DFT results

DFT-PBEsol gives Ga_Pt (site 1 of 3) in platinum palladium silicide Pt3PdSi4 (space group Pmc21) (Ga doping level: 8.33%) a lattice constant a of 3.603 Å, a lattice constant b of 11.91 Å, a lattice constant c of 5.559 Å, a mean distance from the doped site to its 10 nearest neighbours of 2.676 Å and a change in volume per atom of 0.653 %. Experimentally, the (110) surface of GaP (F-43m) has a surface energy of 1.9 J/m² (zinc-blende, (110) face). WC predicts that the (110) surface of zinc-blende GaP (space group F-43m) (11.7 Å film) (remark: doubtful: it includes the strain energy of another functional's geometry) has a surface energy of 0.91 J/m2. r²SCAN+D3(BJ) predicts that the (010) surface of Ag3SnP7 (space group P21/m) (11.0 Å film) (remark: doubtful: it includes the strain energy of another functional's geometry) has a surface energy of 1.15 J/m2. DFT (r2SCAN) predicts that the (110) facet of zirconium titanium nitride ZrTi2N3 (space group I4/mmm) (film 8.7 angstroms in thickness) has a density of states within about 0.2 eV of the Fermi level of 0.470 states/eV per atom. MEAM (force field) predicts that the (110) facet of Ni-Cu compound NiCu (space group Pm-3m) (film 6.0 angstroms in thickness) has a surface energy of 1.32 J/m2. PET-OMat-S (machine-learned potential) gives Te_Nb^{×} in NbWSe2Te2 (space group P3m1) (24-site supercell, all Δμ = 0 relative to the elemental phases) (remark: doubtful: it includes the strain energy of another functional's geometry) a formation energy of 3.54 eV. optB88-vdW predicts that a 2D form of germanium(IV) selenide (GeSe2) (space group P-3m1) (2 monolayers) has a cleavage energy of 0.38 J/m2. PET-OMat-S (machine-learned potential) gives the (10-10) facet of rubidium graphite (RbC8) (space group P6/mmm) (film 8.5 angstroms in thickness) a surface energy of 2.50 J/m2. DFT-PBEsol gives the (11-20) facet of TaSiC2 (space group P63mc) (film 8.0 angstroms in thickness) a work function of 4.02 eV. As measured, SnSSe (alloy, P-3m1) has a band gap of 1.59 eV (nanostructure, diffuse reflectance). HSE06@PBE gives a sheet of SnSSe (space group P3m1) (2 layers) a computed band gap of 1.41 eV. DFT-PBEsol gives a (100) thin film of titanium monosilicide (TiSi) (around 11 angstroms thick, outermost titanium swapped out for zirconium) a mean distance to the nearest neighbour of 2.647 Å, a height between the outermost atoms of 9.433 Å and a distance from a replaced site to the nearest atom of the rest of the film of 2.734 Å. PBE0@PBE predicts that the (0001) facet of beta-trisilicon tetranitride (film 4.4 angstroms in thickness) has an ionization energy of 7.13 eV. RPBE predicts that the (11-20) facet of In2PSb (space group R3m) (film 4.4 angstroms in thickness) has an electron affinity of 3.22 eV. SevenNet-0+D3(BJ) (machine-learned potential) predicts that the gallium aluminum nitride GaAl4N5 (space group R3m) has a formation energy of -1.35 eV/atom. DFT-PBEsol gives the (010) facet of AlB2N3 (space group Cc) (film 12.1 angstroms in thickness) an ionization energy of 5.35 eV. HSEsol gives the tantalum niobium nitride TaNb3N4 (space group Pmm2) a computed band gap of 0.00 eV. PBE+D3(BJ) predicts that a 2D form of InSbSe3 (space group C2/m) (2 monolayers) has a work function of 5.36 eV. In experiments on GaAs (cubic, F-43m), the band gap is 1.35 eV. hybrid DFT (HSE06) gives wurtzite GaAs (space group P63mc) a computed widest gap near the Fermi level of 1.417 eV and a computed gap between filled and empty levels of 1.417 eV. Experimentally, HgSe (F-43m) has an ionisation energy of 5.8 eV (photoelectric threshold). DFT-PBE predicts that the (10-10) facet of cinnabar-type mercuric selenide (film 6.1 angstroms in thickness) has an ionization energy of 5.25 eV. DFT-PBE gives a neutral H interstitial in LiC (space group Immm) (under -1.2% of biaxial strain in the (001) plane, 32-atom cell, Li-rich) (remark: doubtful: it includes the strain energy of another functional's geometry) a formation energy of 1.33 eV. rVV10 predicts that ScGe2SbS5 (space group P3m1) has a volume of 22.2 Å³/atom. optB88-vdW predicts that La2CoNi7Zn2 (space group P-6m2) has a net magnetic moment of 0.11 μB/atom. MACE-MPA-0 (machine-learned potential) gives Sb substituting for Bi (site 6 of 6) in GaAlBi2 (space group P1) (1 in 12) a substitution energy of -0.38 eV. DFT-PBE gives the (11-20) facet of gold chromium oxide AuCrO2 (space group R-3m) (film 4.6 angstroms in thickness) an ionization energy of 4.45 eV.